Simulation summary

[PBEsol] In2AlBP4 [I-42m]: cell volume per atom = 20.0 A^3/atom
[r2SCAN] W3Ru [Immm]: cell volume per atom = 15.4 A^3/atom
[AM05] MAX-phase Ta2GaC, +1.2% biaxial strain in the (0001) plane: cell volume per atom = 14.1 A^3/atom
[Stillinger-Weber (force field)] ZnTe [F-43m], at 4 GPa: cell volume per atom = 26.6 A^3/atom; vs experiment: ZnTe (F-43m) at ambient pressure: volume 28.22 Å³/atom (diffraction)
[SevenNet-l3i5+D3(BJ) (machine-learned potential)] RbScZnBr4Cl2 [C2]: cell volume per atom = 31.5 A^3/atom
[vdW-DF-cx] Ca2MgNi2 [Immm]: cell volume per atom = 20.5 A^3/atom
[HSE06] ScAlPAs [Cm]: cell volume per atom = 24.4 A^3/atom
[LDA] trigonal GeSb4Te7, +0.8% uniaxial strain along [1-100]: cell volume per atom = 30.0 A^3/atom
[PBEsol] TaTiMo2P4 [Amm2]: cell volume per atom = 14.6 A^3/atom
[PET-OMat-S (machine-learned potential)] MnAl5 [P-62m], +1.5% biaxial strain in the (0001) plane: cell volume per atom = 14.7 A^3/atom
[PET-OMAD-S (machine-learned potential)] GaAlB2N4 [R3m]: cell volume per atom = 8.3 A^3/atom
[r2SCAN+D3(BJ)-ATM+SOC] Sc3LiIn3Si2 [P-62m]: cell volume per atom = 19.1 A^3/atom